First-principles data

Formula, Symmetry, System, expt., Functional, Result
Sc2BiS, R-3m, -, -, MACE-MPA-0 (machine-learned potential), wavenumber of the lowest-lying optical phonon at the Brillouin zone centre (negative if imaginary) 112.3 cm^-1
KLaSSe, "R3m, no. 160", -, -, r²SCAN, wavenumber of the lowest-lying optical phonon at the Brillouin zone centre (negative if imaginary) 94.15 cm^-1
Cu2InGaS4, I-42m, -, -, GGA-PBEsol, wavenumber of the lowest-lying optical phonon at the Brillouin zone centre (negative if imaginary) 69.20 cm^-1
C6H2Br2N2O, P212121, at 3 GPa, -, PET-OMat-S+D3(BJ) (machine-learned potential), wavenumber of the lowest-lying optical phonon at the Brillouin zone centre (negative if imaginary) 18.18 cm^-1
Cr6O, "P-31m, no. 162", -, -, PET-OMat-S (machine-learned potential), wavenumber of the lowest-lying optical phonon at the Brillouin zone centre (negative if imaginary) 84.07 cm^-1
Ag2CdGeS3Se, Cm, -, -, PET-OMat-S (machine-learned potential), wavenumber of the lowest-lying optical phonon at the Brillouin zone centre (negative if imaginary) 35.29 cm^-1
Ba2ZrS2Te2, "I4/mmm, no. 139", -, -, SevenNet-0 (machine-learned potential), wavenumber of the lowest-lying optical phonon at the Brillouin zone centre (negative if imaginary) 36.00 cm^-1
C9H6FeO8, P-1, at 0.5 GPa, -, rVV10, wavenumber of the lowest-lying optical phonon at the Brillouin zone centre (negative if imaginary) 37.45 cm^-1
21H-SiC, -, -3% biaxial strain parallel to (0001), "unstrained SiC (6-layer polytype, P63mc): size of the birefringence = 0.043 (at 589 nm, Thibault's sodium-light value); unstrained SiC (phase not stated): refractive index = 2.68; unstrained SiC (α): electronic permittivity = 6.7 (from n squared)", GGA-PBEsol, wavenumber of the lowest-lying optical phonon at the Brillouin zone centre (negative if imaginary) 43.56 cm^-1; one-third of the trace of the high-frequency dielectric tensor 7.079; directionally averaged long-wavelength refractive index 2.661; refractive index difference ne − no 0.088
InAl2Sb3, "Imm2, no. 44", shear strain of +2.25% between the [010] and [100] directions, -, r²SCAN, wavenumber of the lowest-lying optical phonon at the Brillouin zone centre (negative if imaginary) 52.66 cm^-1
Sr2PtGe, "R3m, no. 160", -, -, HSE, wavenumber of the lowest-lying optical phonon at the Brillouin zone centre (negative if imaginary) 80.77 cm^-1
C4H3Cl2NS, "P21/c, no. 14", -, -, PET-OMAD-S+D3(BJ) (machine-learned potential), wavenumber of the lowest-lying optical phonon at the Brillouin zone centre (negative if imaginary) 28.74 cm^-1